We ran r2SCAN meta-GGA on trigonal NbHfScO6 in P-31c (remark: without LO-TO splitting) and found that its highest phonon wavenumber at q = 0 (without LO–TO splitting) is 731 cm-1.
When monoclinic CdZnSSe in Cm (under 1.5 GPa pressure) is calculated with r2SCAN+D3(BJ)-ATM (remark: without LO-TO splitting), the highest phonon wavenumber at q = 0 (without LO–TO splitting) is 313 cm-1.
We ran HSE06 hybrid DFT on PtCoO2 in R-3m and found that its mean atomic volume is 10 Å³ per atom.
When tetradymite-type Bi2Te2Se ([11-20], [1-100] shear strain component = +5.4%) is calculated with rVV10, the ΔE vs. the undeformed cell is 8.037 meV/atom and the τ is 1.386 GPa.
We ran PBEsol+D3 on Cs2SrCl4 in I4/mmm and found that its bulk modulus is 22 GPa.
We ran DD-RSH-CAM on rhombohedral In2YRbF6 in R3 and found that its calculated minimum direct energy gap is 5.865 eV.
When SrLaGe4 in I-4m2 is calculated with DFT-LDA, the density of states within about 0.2 eV of the Fermi energy is 0.413 states/eV per atom.
When Ti3RuPd4 in P4/mmm is calculated with PBEsol+DMFT, the calculated VBM–CBM gap is 0.0 eV.
We ran GGA-PBEsol on monoclinic Sr2Ca2Zn2P2BiSb in Cm and found that its bulk modulus is 44 GPa.
When tetragonal CuPtTi in P4/nmm is calculated with HSE06 hybrid DFT (remark: without LO-TO splitting), the highest phonon wavenumber at q = 0 (without LO–TO splitting) is 279 cm-1.
When Al2GaN3 (alloy, P63mc) is measured, the band gap is 4.87 eV (film, optical transmittance and reflectance). When trigonal Al2GaN3 in P-3m1 (under 4 GPa pressure) is calculated with B3PW91, the calculated minimum direct energy gap is 5.984 eV.
We ran PET-OMAD-S (machine-learned potential) on rhombohedral Pt2PdTe3Se3 in R3 (remark: doubtful: it includes the strain energy of another functional's geometry) and found that its E_f is -0.4 eV atom⁻¹.
We ran HSE06 hybrid DFT on orthorhombic PdRb2Cl2FBr in Amm2 and found that its calculated VBM–CBM gap is 3.1 eV.
When NaLiMgSe2 in I-4m2 is calculated with SCAN0, the calculated minimum direct energy gap is 4.133 eV.
When tetragonal NiFe5 in P4/mmm (+3% [001] uniaxial strain) is calculated with HSE06 hybrid DFT (remark: not the ground state), the mean atomic volume is 12 Å³ per atom.
When monoclinic ordered V5In0.5Ga0.5 in C2/m is calculated with optB86b-vdW, the density of states within about 0.4 eV of the Fermi energy is 1.013 states/eV per atom.
As measured, In2SrO4 (Pnma) has an optical gap of 3.8 eV (from a Tauc plot, at an unstated temperature, by diffuse reflectance, on a powder). We ran GGA-PBEsol on calcium ferrite-type In2SrO4 (-1.2% [001] uniaxial strain) and found that its calculated VBM–CBM gap is 2.0 eV.
We ran DFT-LDA on cubic PdRb2H6 in Fm-3m (+1.6% [110] uniaxial strain) and found that its calculated minimum direct energy gap is 3.197 eV.
When orthorhombic NiZr2Sb in Amm2 is calculated with MACE-MPA-0 (machine-learned potential), the Hill-averaged shear modulus GH is 55.97 GPa, the isotropic Young's modulus in the Voigt–Reuss–Hill (VRH) scheme is 146.0 GPa, the Poisson's ratio (Hill) is 0.304, the speed of sound (longitudinal, polycrystalline) is 5.106 km/s, the transverse wave speed cT in a polycrystalline solid is 2.710 km/s and the Debye temperature ΘD from the average sound velocity is 333.5 K.
In the lab, CdSe (P63mc) shows a volume of 28.05 Å³/atom (diffraction). We ran r2SCAN meta-GGA on tetragonal CdSe in P42/mnm and found that its mean atomic volume is 30 Å³ per atom.
In experiments on LaFeO3 (orthorhombic perovskite, Pnma), the saturation moment per atom is 0.0088 μB (single crystal, in a saturating field, weak ferromagnetic moment of canted antiferromagnet). When rhombohedral LaFeO3 in R-3c is calculated with r2SCAN+SOC, the magnetic moment per atom is 1.0 μ_B/atom.
When tetragonal HgLiFrS2 in I-4m2 ([110], [001] shear strain component = +0.75%) is calculated with Hartree-Fock, the calculated minimum direct energy gap is 8.162 eV.
When trigonal CdZnFr2I6 in P-3m1 is calculated with DD-r2SCANH, the calculated minimum direct energy gap is 4.064 eV.
When PtNiAgAl3 in P4mm is calculated with MACE-MPA-0 (machine-learned potential) (remark: doubtful: it relaxed to a cell whose proportions differ from the given one's by over 8%), the bulk modulus is 124 GPa.